First-principles data

r²SCAN+rVV10 run on Bi₈Se₉ (No. 166) finished: total magnetic moment per atom = 0.0 μB per atom
HSE06 run on AlY₃S₆ (No. 58) finished: computed band gap Eg = 1.6 eV
r²SCAN+rVV10 run on AgMg2InS4 (Cm), (11-2) surface finished: E_surf = 0.7 J/m^2
r²SCAN+rVV10 run on Bi₃LaTe₆ (No. 11) finished: compression modulus = 33 GPa
HSE06 run on Cu₂SrGeS₄ (No. 121) finished: computed band gap Eg = 1.9 eV; vs observed: Cu2SrGeS4 (trigonal): band gap = 2.8 eV
r²SCAN+rVV10 run on As₂OSe₂ (No. 2) finished: atomic volume = 22 Å³ per atom
r²SCAN+rVV10 run on AgTl₃Te₂ (No. 14) finished: atomic volume = 31 Å³ per atom; vs observed: volume = 30.15 Å³/atom (diffraction)
phonons at Γ and the response to a field (r²SCAN) run on Rb2WO4 (C2/m) finished: static dielectric constant εs (AMSET input) = 6.2, effective polar-optical-phonon (POP) energy = 22 meV